Calculated properties

| crystal | space group | method | atomic volume [Å^3/atom] | observed |
|---|---|---|---|---|
| Rb2AgVS4 | No. 70 | optB88-vdW | 27.8 | volume 28.16 Å³/atom (diffraction) |